Calculated properties

[DFT-r2SCAN] FePdCu (P3m1): volume per atom = 13.1 Å³/atom
[DFT-r2SCAN] Fe₄CoNi₃ (P4/mmm): volume per atom = 11.3 Å³/atom
[r2SCAN+U] Fe₂(AsO₄)(PO₄) (C2): volume per atom = 17.2 Å³/atom
[DFT-r2SCAN] K₄MnO₃I₂ (P2₁/m): volume per atom = 30.6 Å³/atom
[r2SCAN+U] NiCrVO₅ (C2/c): volume per atom = 11.7 Å³/atom
[DFT-r2SCAN] Y2Co3Al (R-3m): volume per atom = 16.8 Å³/atom
[r2SCAN+rVV10] CaPdCl₆ (P-31c): volume per atom = 25.8 Å³/atom
[r2SCAN+U] LaCeSc₂O₆ (Pmc2₁): volume per atom = 13.2 Å³/atom
[DFT-r2SCAN] Ir₃TeBr₇ (P3m1): volume per atom = 28.3 Å³/atom
[DFT-r2SCAN] Mn₄FeIr₅ (P4/m): volume per atom = 13.5 Å³/atom
[DFT-r2SCAN] Pt₃CuB (P-62m): volume per atom = 13.6 Å³/atom
[DFT-r2SCAN] Ni₂SnP (Pnma): volume per atom = 14.5 Å³/atom
[DFT-r2SCAN] Bi₆Mg₃Te₂Br₈ (P-1): volume per atom = 32.5 Å³/atom
[DFT-PBE] Ba₂BiInS₅ (Cmc2₁): volume per atom = 28.1 Å³/atom [expt.: volume 27.36 Å³/atom (293 K, diffraction)]
[DFT-r2SCAN] PaRhP (P-3m1): volume per atom = 18.4 Å³/atom
[DFT-r2SCAN] CsTlPb (P1), NSP calculation: volume per atom = 44.9 Å³/atom